DFT results

With HSE06@PBE, we obtain for ordered Mg$_{0.375}$Zn$_{0.625}$S (space group No. 6) a calculated direct gap E$_{g}$,dir of 3.500 eV. As measured, SnS (Fm-3m) has a volume of 24.39 Å³/atom (diffraction). Calculations on NaCl-type tin monosulfide with vdW-DF-C09 yield a cell volume per atom of 24.4 Å³ per atom. Calculations on Be$_{3}$CS (space group No. 156) (biaxially strained by -1.2% in the (0001) plane) with PBE+D3(BJ) yield a cell volume per atom of 9.9 Å³ per atom. In experiments on Mg0.5Zn0.5O (alloy), the band gap is 4.5 eV (film). With DFT (PBEsol), we obtain for ordered Mg$_{0.5}$Zn$_{0.5}$O (space group No. 160) (biaxially strained by -1.2% in the (0001) plane) a calculated bandgap of 1.62 eV. Calculations on ordered Sn$_{0.75}$Si$_{0.25}$O$_{2}$ (space group No. 148) (under uniaxial strain of +1% in the [11-20] direction) with mBJ (remark: doubtful) yield a hole effective mass m$_{h}$* harmonically averaged over directions of 2.391 mₑ. With PET-MAD-S 1.6 (machine-learned potential), we obtain for YScN$_{2}$ (space group No. 123) (under uniaxial strain of +1.6% in the [110] direction) a cell volume per atom of 13.3 Å³ per atom. With PET-OMat-S (machine-learned potential), we obtain for TiTaC (space group No. 156) (remark: without LO-TO splitting) a highest optical phonon frequency at Γ of 614 1/cm. Measurements on unstrained CdSnO3 (perovskite type, Pnma) find a density of 7.615 g/cm³ (X-ray cell volume). Calculations on CdSnO3 (space group C2/m) (+1% biaxial strain in the (001) plane) with DFT (LDA) yield a lattice constant a of 14.06 Å, a unit cell dimension b of 3.292 Å, a c-axis length of 6.088 Å, a density of 6.823 g cm⁻³, an average nearest-neighbor distance ⟨d$_{NN}$⟩ of 2.039 Å and a shortest O nearest-neighbour distance of 1.965 Å. In the lab, In0.2Ga0.8N (alloy, P63mc) shows a band gap of 2.66 eV (film, 45 nm, band-edge photoluminescence peak). With DFT (LDA), we obtain for ordered In$_{0.2}$Ga$_{0.8}$N (space group No. 160) (biaxially strained by -1.5% in the (0001) plane) a calculated bandgap of 0.74 eV. With AM05, we obtain for CaIn$_{2}$Si$_{2}$ (space group No. 99) (biaxially strained by +2% in the (001) plane) a mean density of states in a window of roughly ±0.2 eV centred on E$_{F}$ of 0.206 states/eV per atom, an E$_{strained}$ − E$_{unstrained}$ of 6.561 meV per atom and a direction-averaged in-plane stress σ$_{ip}$ (positive for tension) of 1.739 GPa. In experiments on unstrained Si3N4 (P31c), the optical gap is 5.6 eV (powder, diffuse reflectance edge). With PBE0@PBE, we obtain for α-silicon nitride (under uniaxial strain of +1.6% in the [11-20] direction) a calculated bandgap of 6.61 eV. With DFT (r2SCAN), we obtain for AlBNP (space group No. 187) (+3% shear, axes [1-100] and [11-20]) a calculated bandgap of 0.77 eV. With SevenNet-l3i5 (machine-learned potential), we obtain for HfZrTiN3 (space group Imm2) (-1.5% uniaxial strain along [100]) an E$_{strained}$ − E$_{unstrained}$ of 2.492 meV per atom and a uniaxial normal stress (compression negative) of -4.744 GPa. With PET-OMat-S (machine-learned potential), we obtain for ordered CuCoAs$_{0.5}$Sb$_{0.5}$ (space group No. 99) an isotropic shear modulus μ (Hill approximation) of 37.99 GPa, a Hill Young's modulus E$_{H}$ of 102.7 GPa, a C$_{11}$ of 175.5 GPa, a C$_{12}$ of 69.37 GPa, a C$_{13}$ of 83.73 GPa and a C$_{33}$ of 227.6 GPa. With HSE06@PBE, we obtain for tetragonal barium peroxide (uniaxial strain ∥ [110]: +3%, transverse dimensions constant) a calculated bandgap of 3.83 eV. With PET-OMat-S (machine-learned potential), we obtain for ordered Hg$_{0.5}$Cd$_{0.5}$Se$_{0.5}$Te$_{0.5}$ (space group No. 38) a bulk elastic modulus of 40 GPa.